compound; symmetry; case; theory; remark; computed lowest direct bandgap [eV]; measured
GeZrO₄; No. 115; -; PBE0; -; 3.322; -
CsSnClI₂; No. 47; -; r²SCAN; -; 2.048; -
Li₂TaNbO₆; No. 148; +2.4% biaxial strain parallel to (0001); PBE0@PBE; -; 5.363; -
InGa3Sb4; R3m; at 4 GPa; HSE06; -; 0.580; Ga0.75In0.25Sb (alloy, F-43m) at ambient pressure: band gap 0.5 eV (polycrystal, 300 K, electrical and optical)
Pb2SbTaO6; Pmm2; -; HSE06@PBE; -; 2.018; -
cubic AlP; -; -1.5% [001] uniaxial strain; HSE06@PBE; -; 4.133; unstrained AlP (F-43m): smallest direct gap 3.6 eV (298 K)
B20 RuGe; P213; -2% biaxial strain in the (111) plane; HSE06; doubtful: the step to a band edge, which was taken from another method's bands, may not hold here; 0.579; unstrained RuGe (B20 cubic, P213): band gap 0.15 eV (ceramic, electrical resistivity)
Sc₂Hg₃Sb₄; No. 215; under 1 GPa; HSE06; -; 1.158; -
Sr₂AgGaO₄; No. 123; [110], [001] shear strain component = +4.5%; HSE06@PBE; -; 3.250; -
PbSiS₃; No. 161; -; PBE; -; 1.438; -
HfSnGe2O8; Cmm2; +2.25% biaxial strain in the (001) plane; HSE06@PBE; -; 3.361; -
CsICl₂; No. 166; -; PBE+D3; -; 2.255; -
InAlN2; I41/amd; -; PBE; -; 1.899; Al0.5In0.5N (alloy, wurtzite, P63mc): optical gap 2.56 eV (film, sputtered on sapphire, degenerate n-type 10^20-10^21 cm-3, Burstein-Moss shifted)
Pb₆SiO₈; No. 186; lattice fixed to that of Sn₆SiO₈; r²SCAN; -; 2.365; -
β-Si3N4; P63/m; -3% uniaxial strain along [1-100]; vdW-DF-cx; -; 4.213; unstrained Si3N4 (cubic spinel, Fd-3m): band gap 4.8 eV (powder, soft X-ray absorption and emission spectroscopy)
YSiGeNbS₈; No. 119; (001)-plane biaxial strain: -3%, cell clamped out of plane; HSE06@PBE; -; 2.022; -